Calculated properties

PET-OMAD-S (machine-learned potential) run on HfZr3Si4Se2S2 (space group I4mm) finished: cell volume per atom = 17.2 Å³ per atom
PBEsol run on niobium diarsenide (space group I4/mmm), (110) face, film thickness 4.8 Å finished: computed electronic band gap = 0.00 eV [experiment: bulk NbAs2 (C2/m): band gap 0 eV (a metal, no gap)]
PET-OMat-S (machine-learned potential) run on ZnSiPAs (space group R3m) finished: shear modulus (VRH average) = 40.44 GPa, modulus of elasticity (Hill average) = 100.8 GPa, elastic constant C11 = 133.9 GPa, elastic constant C12 = 51.01 GPa, elastic constant C13 = 24.34 GPa, elastic constant C33 = 131.6 GPa
PBE run on niobium pentoxide (space group Pmmn), (010) face, film thickness 12.9 Å (remark: doubtful: it includes the strain energy of another functional's geometry) finished: surface energy = 0.47 J m⁻²